Calculated properties

[HSE06] Al3MgON3 (#31): volume per atom = 10.8 Å³ per atom
[HSE06+D3] WMoSe2S2 (Pmma): computed direct band gap = 1.64 eV, theoretical density = 7.80 g/cm^3, energy relative to the most stable decomposition products = 11 meV atom⁻¹ [experimental value: WMoSe2S2 (alloy, P63/mmc): optical gap = 1.74 eV (nanostructure, UV-Vis absorbance)]
[Meep, on r2SCAN+rVV10] Mg2Hf2Te4IBr3 (P3m1): wire-grid polarizer extinction ratio at 193 nm = 42.8 dB, WGP transmission T (λ = 193 nm) = 27 %
[r2SCAN] ordered K0.5Na0.5TaO3 (#225): volume per atom = 12.5 Å³ per atom
[r2SCAN+rVV10] Ge2TeI2 (R-3m): total magnetic moment per atom = 0.00 Bohr magnetons per atom
[r2SCAN] vanadium oxytrifluoride (#88): theoretical density = 3.18 g/cm^3, energy relative to the most stable decomposition products = 5 meV atom⁻¹, cohesive energy = 4.88 eV per atom [experimental value: VOF3 (phase not stated): density = 2.459 g/cm³ (293 K, pycnometry)]
[HSE06] CaLaO4F (#63): computed direct band gap = 5.13 eV
[HSE06] Bi2WO6 (Aea2): computed direct band gap = 3.55 eV, computed band gap including spin-orbit coupling = 3.52 eV, theoretical density = 9.12 g/cm^3, energy relative to the most stable decomposition products = -37 meV atom⁻¹ [experimental value: Bi2WO6 (Pca21): density = 9.5 g/cm³]